Calculated properties

We ran BEEF-vdW on trigonal Li7Pt2 (P-31m) and found that its V/N is 15.7 A^3/atom.
We ran r2SCAN on triclinic CsSe3 (P-1) (uniaxial strain ε = +1.6% along [001]) and found that its V/N is 36.5 A^3/atom.
When trigonal Zr3Se2Te4 (P-3m1) is calculated with r2SCAN+D3(BJ), the V/N is 29.0 A^3/atom.
When tetragonal zircon bismuth vanadate (-1.6% equibiaxial strain in (100)) is calculated with PBEsol, the V/N is 13.9 A^3/atom. In experiments on unstrained BiVO4 (I41/amd), the volume is 14.63 Å³/atom (diffraction).
We ran PBEsol on Ba2CaAu (Pmmn) and found that its V/N is 41.7 A^3/atom.
When tetragonal TaAlGe (I4mm) is calculated with SCAN, the V/N is 16.0 A^3/atom.
When D019 V3Sn is calculated with r2SCAN+rVV10, the V/N is 15.2 A^3/atom. In experiments on it, the volume is 15.99 Å³/atom (diffraction).
We ran PBEsol on Rb2CuAuI6 (I4/mmm) and found that its V/N is 37.5 A^3/atom.
We ran SevenNet-l3i5 (machine-learned potential) on Ba2AuCuBi2 (P-6m2) (at 6 GPa) and found that its V/N is 28.9 A^3/atom.
When trigonal CoPdAu2In (P3m1) is calculated with HSE06, the V/N is 18.5 A^3/atom.
We ran SevenNet-0 (machine-learned potential) on U2AsN2 (P-3m1) and found that its V/N is 17.2 A^3/atom.
When monoclinic ZrSi3S8 (C2/m) is calculated with SevenNet-0+D3(BJ) (machine-learned potential), the V/N is 19.6 A^3/atom.
When orthorhombic ZrTiSi3 (Cmmm) is calculated with PET-OMat-S (machine-learned potential), the V/N is 17.3 A^3/atom.
When monoclinic Ag2CdGeS3Te (Pm) is calculated with PBEsol, the V/N is 24.3 A^3/atom.
We ran HSE06+D3 on monoclinic C5H8NO3PS (P21/c) and found that its V/N is 10.2 A^3/atom. Experimentally, it has a volume of 10.40 Å³/atom (200 K, diffraction).
When monoclinic HfSnPt2Se8 (P2/m) (+0.75% equibiaxial strain in (001)) is calculated with r2SCAN+rVV10, the V/N is 24.0 A^3/atom.
We ran r2SCAN on Zr4ZnC2Bi (P-6m2) (-1% biaxial strain in the (10-10) plane) and found that its V/N is 17.7 A^3/atom.
When orthorhombic CuMgSe2 (Cmc21) is calculated with PBEsol, the V/N is 21.4 A^3/atom.
When bismuth iridate pyrochlore (-1.5% equibiaxial strain in (111)) is calculated with WC, the V/N is 12.3 A^3/atom.
When tetragonal ordered Al0.5Ga0.5Te (P4/nmm) (-0.5% equibiaxial strain in (001)) is calculated with PBEsol, the V/N is 24.1 A^3/atom.
We ran vdW-DF2 on tetragonal ordered Hf0.5Ti0.5SiO4 (I-4m2) and found that its V/N is 10.9 A^3/atom.
When MgTa2O6 (P42/mnm) (-3% biaxial strain in the (001) plane) is calculated with MACE-MPA-0 (machine-learned potential), the V/N is 11.3 A^3/atom. In experiments on unstrained MgTa2O6 (P42/mnm), the volume is 11.38 Å³/atom (diffraction).
We ran r2SCAN+rVV10 on Sn3Br4I2 (P-3m1) and found that its V/N is 36.2 A^3/atom.
When rhombohedral Cs4MgAs2 (R-3m) is calculated with HSE06, the V/N is 49.3 A^3/atom.